Simulation summary

Within G0W0 from r2SCAN, monoclinic TaLaO4 (start: r²SCAN) is found to have a least direct gap by G0W0 from r2SCAN of 5.60 eV and an excess of the least direct gap over the band gap by G0W0 from r2SCAN of 0.13 eV.
Within r2SCAN meta-GGA, the barium gallium tantalum oxide Ba2GaTaO6 (No. 225) is found to have a volume of 13.1 Å³/atom.
Within r2SCAN meta-GGA, Na4CdSb2 (R-3m) is found to have an electronic permittivity of 6.12.
Within r2SCAN+rVV10, intermetallic NaPb2Sn2 (No. 12) is found to have a net moment of 0.00 μB/atom.
Within HSE06 hybrid DFT, the bismuth manganese oxide BiMnO3 (No. 161) is found to have a calculated band gap of 0.00 eV. As measured, BiMnO3 (monoclinic distorted perovskite, C2/c) has a band gap of 0.9 eV (powder, soft X-ray emission and absorption).
CaOHF (No. 198) (gap: HSE06, wavelength: 193, thickness: 500) was studied in r2SCAN with independent particles and HSE06's gap, at 193 nm, where its refractive index at 193 nm, if that lies below the direct gap equals 1.67 and its birefringence at 193 nm, if that lies below the direct gap equals 0.000.
Within HSE06 hybrid DFT, the lutetium niobium oxide LuNbO4 (No. 141) (remark: without LO-TO splitting) is found to have a top optical phonon of 933 cm-1.
the yttrium bismuth iodide YBiI6 (No. 146) was studied in r2SCAN meta-GGA, where its volume equals 46.1 Å³/atom.
Within r2SCAN+rVV10, the barium hafnium tin oxide BaHf2SnO6 (No. 8) is found to have a net moment of 0.00 μB/atom.
Within r2SCAN meta-GGA, the cesium potassium lanthanum oxide CsKLa2O4 (No. 6) is found to have an electronic permittivity of 3.65, a lowest optical vibration at Γ of 48 cm⁻¹, a highest vibration at Γ, with the longitudinal shift of 483 cm⁻¹, a mean frequency of the polar vibrations of 160 cm⁻¹ and an ions' part of the static permittivity of 15.8.
Within r2SCAN+rVV10, the magnesium gold tin selenide MgAu2SnSe4 (No. 82) is found to have an energy of formation of -0.40 eV/atom.
LaCs3I4Br2 (No. 81) was studied in r2SCAN+rVV10, harmonic, where its lowest optical phonon at Γ (negative if imaginary) by r2SCAN equals 21 cm⁻¹, its highest phonon at Γ without the LO shift by r2SCAN equals 161 cm⁻¹, its lowest phonon among the waves that double the cell (negative if imaginary) by r2SCAN equals 13 cm⁻¹, its most imaginary phonon (negative, or 0 if there is none) by r2SCAN equals 0 cm⁻¹, its top of the phonon spectrum by r2SCAN equals 174 cm⁻¹ and its mean phonon frequency by r2SCAN equals 66 cm⁻¹.
YHfO2N (R3m) (gap: HSE06, wavelength: 589, thickness: 500) was studied in r2SCAN+rVV10, where its calculated Kane energy of the transition across the least direct gap equals 0.05 eV.
the yttrium vanadium boride YV3B2 (No. 191) was studied in GGA-PBEsol, where its energy of formation equals -0.23 eV/atom.
Within r2SCAN meta-GGA, KNaPb2O3 (P213) is found to have a density of 6.39 g/cm³ and a cohesive energy of 3.68 eV/atom.
RbSeO2F (No. 9) was studied in r2SCAN meta-GGA, where its net moment equals 0.00 μB/atom.
half-Heusler SnAuY was studied in r2SCAN, averaged at 300 K, where its mean hole mass equals 0.35 mₑ.
the potassium barium vanadium sulfide K3BaVS5 (No. 186) was studied in an independent-particle absorption spectrum (r2SCAN+rVV10, shifted to HSE06's gap), where its electronic permittivity by independent particles equals 5.40, its long-wave birefringence by independent particles equals 0.080, its long-wave refractive index by independent particles equals 2.32, its spread of the onset of absorption between polarisations equals 0.21 eV and its calculated height of the onset of absorption above the band gap equals 0.27 eV.
the calcium yttrium silicide CaYSi4 (No. 119) was studied in r2SCAN meta-GGA, where its density equals 3.34 g/cm³, its energy above competing phases equals 43 meV/atom, its cohesive energy equals 4.64 eV/atom and its states at Fermi level equals 0.32 per eV per atom.
the rubidium indium chromium iodide Rb2InCrI6 (No. 2) was studied in r2SCAN meta-GGA, where its energy of formation equals -1.04 eV/atom.
ThAsTe2 (No. 63) was studied in r2SCAN+rVV10, where its net moment equals 0.00 μB/atom.
the sodium beryllium fluoride NaBeF3 (No. 167) was studied in r2SCAN+rVV10, where its volume equals 11.9 Å³/atom.
Within HSE06 hybrid DFT, the rubidium tantalum selenide Rb3TaSe4 (No. 62) is found to have a calculated least direct gap of 3.17 eV.
Within r2SCAN meta-GGA, CsCl-type AgBr (remark: without LO-TO splitting) is found to have a top optical phonon of 35 cm-1. In experiments on AgBr (Fm-3m), the highest zone-centre phonon is 79 cm⁻¹ (290 K, far-infrared reflection).
Within r2SCAN meta-GGA, MoO3-II (P21/m) is found to have a calculated band gap of 2.36 eV. In the lab, MoO3 (α, orthorhombic) shows a band gap of 3.0 eV (bulk, approximate value).
Hf2TiN2Cl2 (R3m) was studied in r2SCAN+rVV10, where its energy of formation equals -1.88 eV/atom.
Within r2SCAN meta-GGA, BaP2TeO8 (No. 5) is found to have a calculated band gap of 4.13 eV.
Within r2SCAN+rVV10, the lead beryllium fluoride Pb3BeF8 (No. 146) is found to have a volume of 15.7 Å³/atom.
YbNi4Si (Cmmm) was studied in r2SCAN meta-GGA, where its energy of formation equals -0.51 eV/atom.
Within HSE06 hybrid DFT, GaAsCl (P-3m1) is found to have a calculated least direct gap of 1.23 eV.
YAgS2 (I41/amd) was studied in a calculation of effective masses (r2SCAN on HSE06's structure, without spin-orbit coupling), where its hole mass in the lightest direction equals 0.43 mₑ, its hole mass in the heaviest direction equals 3.13 mₑ, its holes' distance to the next band at their edge equals 0.00 eV, its electrons' least distance to the next band, among the states near their edge equals 0.39 eV and its holes' least distance to the next band, among the states near their edge equals 0.00 eV.
Within r2SCAN+rVV10, SrBrCl (No. 62) is found to have a net moment of 0.00 μB/atom.